{"compound": "alpha-quartz SiO2", "experimental value": "formation enthalpy -910.6 kJ/mol (298.15 K, CODATA key value)", "method": "PBEsol", "enthalpy of formation [eV per atom]": -2.85}
{"compound": "Fe2PtNi", "space_group": "I4/mmm", "method": "PBEsol", "enthalpy of formation [eV per atom]": -0.14}
{"compound": "rhombohedral Mg4 Pb1 Se1 Te4", "space_group": "R3m", "method": "MACE-MPA-0 (machine-learned potential)", "enthalpy of formation [eV per atom]": -0.81}
{"compound": "rhombohedral ordered In0.2Ga0.8P0.4Sb0.6", "space_group": "R3m", "method": "r2SCAN", "remark": "doubtful: it includes the strain energy of another functional's geometry", "enthalpy of formation [eV per atom]": -0.27}
{"compound": "orthorhombic O6 Ru2 Sn1 Sr1", "space_group": "Imm2", "method": "PW91", "remark": "doubtful: it includes the strain energy of another functional's geometry", "enthalpy of formation [eV per atom]": -1.56}
{"compound": "AlB2-type NbB2", "space_group": "P6/mmm", "experimental value": "formation enthalpy -59 kcal/mol (298 K)", "method": "SCAN", "enthalpy of formation [eV per atom]": -0.68}
{"compound": "hexagonal Al1 B1 N2", "space_group": "P-6m2", "method": "PBE+D3", "enthalpy of formation [eV per atom]": -0.50}
{"compound": "Ti3C2Al MAX phase", "method": "SCAN", "remark": "doubtful: it includes the strain energy of another functional's geometry", "enthalpy of formation [eV per atom]": -0.91}
{"compound": "cubic Ag1 Cu2 Sn1", "space_group": "F-43m", "method": "PBE", "enthalpy of formation [eV per atom]": 0.12}
{"compound": "trigonal ordered MoS1.5Te0.5", "space_group": "P3m1", "method": "PBE", "remark": "doubtful: it includes the strain energy of another functional's geometry", "enthalpy of formation [eV per atom]": -0.65}
{"compound": "trigonal ordered Sc0.5Al0.5N", "space_group": "P3m1", "method": "LAK", "enthalpy of formation [eV per atom]": -1.61}
{"compound": "Zr2SnPtS8", "space_group": "C2/m", "system": "C2/m order with 33% unlike pairs", "method": "revPBE", "remark": "doubtful: it includes the strain energy of another functional's geometry", "enthalpy of formation [eV per atom]": -0.89}
{"compound": "tetragonal O6 Sn1 Sr2 Ti1", "space_group": "P4/mmm", "method": "r2SCAN", "remark": "doubtful: it includes the strain energy of another functional's geometry", "enthalpy of formation [eV per atom]": -2.99}
{"compound": "orthorhombic Co2 Fe3 Ni7", "space_group": "Pmm2", "method": "MACE-MPA-0 (machine-learned potential)", "enthalpy of formation [eV per atom]": -0.07}
{"compound": "WHfS2Se2", "space_group": "P3m1", "method": "PET-OMat-S (machine-learned potential)", "remark": "doubtful: it includes the strain energy of another functional's geometry", "enthalpy of formation [eV per atom]": -0.89}
{"compound": "orthorhombic Ir1 Ni1 Ru1 Si6", "space_group": "Imm2", "method": "PET-OMat-S (machine-learned potential)", "enthalpy of formation [eV per atom]": -0.40}
{"compound": "BaHg2P2", "space_group": "I4/mmm", "method": "PW91", "enthalpy of formation [eV per atom]": -0.59}
{"compound": "orthorhombic Ag3 Au1 Cu2 Sn2", "space_group": "Amm2", "method": "PBE+D3(BJ)", "remark": "doubtful: it includes the strain energy of another functional's geometry", "enthalpy of formation [eV per atom]": 0.00}
{"compound": "tetragonal Fe1 Ga2 Mn1", "space_group": "P4/mmm", "method": "PBEsol", "enthalpy of formation [eV per atom]": -0.13}
{"compound": "beta-LiAl", "experimental value": "formation enthalpy -48.6 kJ/mol (experimental value quoted from Barin's thermochemical tables)", "method": "r2SCAN", "enthalpy of formation [eV per atom]": -0.19}
{"compound": "tetragonal Al1 In2 P3", "space_group": "I-4m2", "method": "PET-MAD-S 1.6 (machine-learned potential)", "enthalpy of formation [eV per atom]": -0.48}
{"compound": "tetragonal Cu1 Ta2", "space_group": "P4/mmm", "method": "r²SCAN+rVV10", "enthalpy of formation [eV per atom]": 0.70}
{"compound": "rhombohedral ordered InP0.25As0.25Sb0.5", "space_group": "R3m", "method": "LDA", "remark": "doubtful: it includes the strain energy of another functional's geometry", "enthalpy of formation [eV per atom]": -0.10}
{"compound": "Si3P4", "space_group": "P63/m", "method": "RPBE", "remark": "doubtful: it includes the strain energy of another functional's geometry", "enthalpy of formation [eV per atom]": 0.11}